Calculated properties

With DFT-HSE06, we obtain for AuGaS2 (space group P42/m) a calculated E_g of 3.9 eV.
Calculations on tetragonal MgZr2Ga (space group P4/mmm) with PET-MAD-S 1.6 (machine-learned potential) yield a volume per atom of 20 Å³/atom.
Calculations on PdPt3Zn4 (space group P4/mmm) (on the lattice of PdAu3Zn4) with DFT-r2SCAN yield a lowest optical phonon frequency at Γ (imaginary shown as negative) of 48.92 cm^-1.
Calculations on tetragonal V2FePd5 (space group I4/mmm) (same cell size and shape as Co2FePd5) with DFT-PBEsol (remark: without LO-TO splitting) yield a highest-frequency Γ mode without LO–TO splitting of 285 cm^-1.
Calculations on orthorhombic LaYRhGe (space group Amm2) with PET-MAD-S 1.6 (machine-learned potential) yield a volume per atom of 24 Å³/atom.
Calculations on tetragonal Al3N2P (space group I-4m2) with DFT-r2SCAN yield a ρ of 2.939 g cm⁻³, a mean distance to the closest neighbouring atom of 2.001 angstrom, a unit-cell edge length a of 3.375 angstrom, a c of 13.88 angstrom and an average nearest-neighbor distance at the 4-coordinate Al site of 2.056 angstrom.
Calculations on monoclinic ZnCd2Al3Bi3Te3 (space group Cm) with PET-MAD-S 1.6+D3(BJ) (machine-learned potential) yield a modulus of rigidity (Hill average) of 20.00 GPa, a Hill-averaged Young's modulus of 52.03 GPa, a frequency of the highest optical mode at Γ in the computed cell of 299.9 cm^-1, a mixing energy relative to CdAlBiTe and ZnAlBiTe in the R3m structure of -0.879 meV/atom, a VRH Poisson's ratio of 0.301 and a polycrystalline longitudinal elastic wave velocity v_l of 3.431 km/s.
With PET-MAD-S 1.6 (machine-learned potential), we obtain for orthorhombic VMoSi (space group Ima2) a volume per atom of 14 Å³/atom.
With DFT-HSE06, we obtain for tetragonal Ba2HfZrO6 (space group P4/mmm) ((001) in-plane biaxial strain of -0.8%) a calculated E_g of 4.9 eV.
With r2SCAN+D3(BJ), we obtain for monoclinic Cu2GeS3 (+0.8% uniaxial strain parallel to [001]) a volume per atom of 18 Å³/atom.
With B3LYP, we obtain for orthorhombic Ga5NP4 (space group Imm2) (same cell size and shape as Al5NP4) a calculated lowest direct band-gap energy E_dir of 1.524 eV.
Calculations on Hf2S (space group P63/mmc) with r2SCAN-L yield a N(E) within ~0.2 eV of E_F of 0.448 states/eV per atom.
With DFT-PBEsol, we obtain for monoclinic CsTlLi2Sn2S4 (space group Cm) (remark: doubtful) an electron effective mass m* of 0.54 m0.
Calculations on trigonal PdAuIn2 (space group P-3m1) ((0001) in-plane biaxial strain of +3%) with TPSS yield a calculated E_g of 0.0 eV.
Calculations on rhombohedral HgZn3S3Se (space group R3m) with mBJ yield an electron effective mass m* of 0.22 m0.
Calculations on orthorhombic TaNb3AsP3 (space group Pmm2) with PET-OMat-S (machine-learned potential) yield a formation energy from the elements of -0.9 eV atom⁻¹.
Calculations on hexagonal PbTe (space group P63/mmc) ((11-20) in-plane biaxial strain of -2.4%) with GFN1-xTB (tight binding) yield an E(ε) − E(0) of 9.560 meV/atom and a mean in-plane normal stress in the tension-positive convention of -2.132 GPa.
Calculations on Mg3ZnSi2 (space group Pn-3m) with DFT-r2SCAN yield a ρ of 2.680 g cm⁻³, a mean distance to the closest neighbouring atom of 2.694 angstrom, a unit-cell edge length a of 6.223 angstrom, a mean Mg–neighbor distance (4 nearest neighbors) of 2.694 angstrom and a mean Zn–neighbor distance (4 nearest neighbors) of 2.694 angstrom.
With PET-MAD-S 1.6 (machine-learned potential), we obtain for Cd2HgSe2Te (space group P3m1) a K_0 of 44 GPa.
Calculations on rhombohedral InGa5B2Sb8 (space group R3m) ([11-20] axis strained by -3%, remaining dimensions unchanged) with DFT-PBEsol yield a lowest optical phonon frequency at Γ (imaginary shown as negative) of 21.74 cm^-1.
Calculations on tetragonal RuIr (space group P4/mmm) with DFT-PBEsol yield a N(E) within ~0.2 eV of E_F of 0.892 states/eV per atom, a Fermi-surface average of v_F of 7.119 10⁵ m/s, a modulus of rigidity (Hill average) of 246.1 GPa, a Hill-averaged Young's modulus of 604.5 GPa, an elastic stiffness c11 of 738.2 GPa and an elastic stiffness c12 of 133.3 GPa.
Calculations on cubic Sr2LuPO6 (space group Fm-3m) (input structure in space group R-3) with DD-RSH-CAM yield a calculated lowest direct band-gap energy E_dir of 8.333 eV.
With DFT (LDA), we obtain for tetragonal Rh3P2 (space group P-4m2) (remark: doubtful: it includes the strain energy of another functional's geometry) a formation energy from the elements of -0.7 eV atom⁻¹.
Experimentally, TiS2 (C2/m) has a volume of 39.12 Å³/atom (diffraction). With PET-OMat-S (machine-learned potential), we obtain for TiS2 (space group I4/m) a volume per atom of 23 Å³/atom.
With DFT-r2SCAN, we obtain for orthorhombic CoSi (space group Immm) (under +2.25% shear between [010] and [001]) a mean distance to the closest neighbouring atom of 2.287 angstrom, a minimum distance from Si to its nearest neighbors of 2.287 angstrom and a longest Si bond length in the first coordination shell of 2.468 angstrom.
With DFT-r2SCAN, we obtain for triclinic MgInAlSeS3 (space group P1) a ρ of 3.247 g cm⁻³, a mean distance to the closest neighbouring atom of 2.335 angstrom, a unit-cell edge length a of 5.749 angstrom, a cell length b of 5.798 angstrom, a c of 6.574 angstrom and a mean Se–neighbor distance (3 nearest neighbors) of 2.518 angstrom.
Calculations on tetragonal NbAu2Zn3 (space group P4/mmm) with DFT-HSE06 yield a calculated E_g of 0.0 eV.
With WC, we obtain for B3 MgSe a volume per atom of 26 Å³/atom.
Calculations on NbZn6Sn (space group P4/mmm) with r2SCAN+SOC yield a formation energy from the elements of 0.1 eV atom⁻¹.
With DFT-HSE06, we obtain for tetragonal SrSiAs2 (space group I-42d) a formation energy from the elements of -0.7 eV atom⁻¹.
With rVV10, we obtain for SbPO2F6 (space group P-1) a formation energy from the elements of -2.3 eV atom⁻¹.
With DFT-PBEsol, we obtain for PtCoO2 delafossite ((10-10) in-plane biaxial strain of +1.5%) a volume per atom of 10 Å³/atom.